Calculations on C15 Laves phase BaPd2 (Fd-3m) with r²SCAN yield a compression modulus of 82 GPa. Calculations on orthorhombic TaWCr (Imma, no. 74) with GGA-PBEsol yield a compression modulus of 266 GPa. Calculations on tetragonal SrMg2Ga2N4 (P4/m, no. 83) with r²SCAN yield a compression modulus of 130 GPa. With r²SCAN, we obtain for monoclinic AgAuZn2 (P2_1, no. 4) a compression modulus of 113 GPa. Calculations on orthorhombic ZnZrN2 (Pmc2_1, no. 26) with r²SCAN yield a compression modulus of 144 GPa. Calculations on CuGaAlF7 (Imma) with r2SCAN+D4 yield a compression modulus of 83 GPa. Calculations on monoclinic La2Be3B6O15 (Cc, no. 9) with r2SCAN+rVV10 yield a compression modulus of 168 GPa. Calculations on orthorhombic Cs2LiCu5Se6 (Pmn2_1, no. 31) with r²SCAN yield a compression modulus of 51 GPa. Calculations on Cs3In2Sb3 (Cmcm) with r2SCAN+rVV10 yield a compression modulus of 16 GPa. Calculations on rhombohedral Mg8Ti2CO9 (R-3m, no. 166) with r²SCAN yield a compression modulus of 179 GPa. Calculations on trigonal B22P3S4 (P-3m1, no. 164) with r²SCAN yield a compression modulus of 70 GPa. Calculations on Sn3W2O9 (P213) with r²SCAN yield a compression modulus of 7 GPa. Calculations on tetragonal MgGeN2 (magnesium germanium nitride) (I-42d, no. 122) with r2SCAN+rVV10 yield a compression modulus of 166 GPa. Calculations on LaFe3CoSb12 (R-3) with r²SCAN yield a compression modulus of 96 GPa. With r²SCAN, we obtain for tetragonal Ta7Fe17Ga8 (I4mm, no. 107) a compression modulus of 160 GPa. With r²SCAN, we obtain for hexagonal Mg2InN (P6_3/mmc, no. 194) a compression modulus of 66 GPa. With r2SCAN+rVV10, we obtain for tetragonal Hf3NbRe3Os (P4mm, no. 99) a compression modulus of 241 GPa. With r²SCAN, we obtain for Cu3CoAl2O6 (C2/m) a compression modulus of 193 GPa. Calculations on orthorhombic Nb8AuIn (Cmmm, no. 65) with r²SCAN yield a compression modulus of 171 GPa. Calculations on monoclinic YOF (yttrium oxyfluoride) (P2/c, no. 13) with r²SCAN yield a compression modulus of 125 GPa. Calculations on Sn2Bi (R-3m) with r²SCAN yield a compression modulus of 32 GPa. Calculations on cubic ordered Sn0.5Ge0.5Te (Fd-3m, no. 227) with r2SCAN+rVV10 yield a compression modulus of 51 GPa. Calculations on rhombohedral Cr3Tc2C4 (R3m, no. 160) with r²SCAN yield a compression modulus of 349 GPa. Calculations on WRe3C2 (P-6m2) with r²SCAN yield a compression modulus of 409 GPa. Calculations on triclinic Ba4Pb2Mg11F34 (P-1, no. 2) with r²SCAN yield a compression modulus of 66 GPa. With r²SCAN, we obtain for cubic BaMgZn12 (Fm-3c, no. 226) a compression modulus of 75 GPa. With r²SCAN, we obtain for monoclinic NaAuO2 (sodium aurate) (C2/m, no. 12) a compression modulus of 71 GPa. Calculations on monoclinic GeSe (germanium selenide) (C2/m, no. 12) with r²SCAN yield a compression modulus of 15 GPa. In the lab, GeSe (Pnma) shows a bulk modulus of 37.9 GPa. Calculations on tetragonal ScTiAu4 (P4/mmm, no. 123) with r²SCAN yield a compression modulus of 148 GPa. Calculations on hexagonal MoRuB4 (P-6m2, no. 187) with r²SCAN yield a compression modulus of 302 GPa. Calculations on cubic MgIr2S4 (Fd-3m, no. 227) with r²SCAN yield a compression modulus of 116 GPa. With r2SCAN+rVV10, we obtain for MgGa2SiAs4 (P2221) a compression modulus of 70 GPa.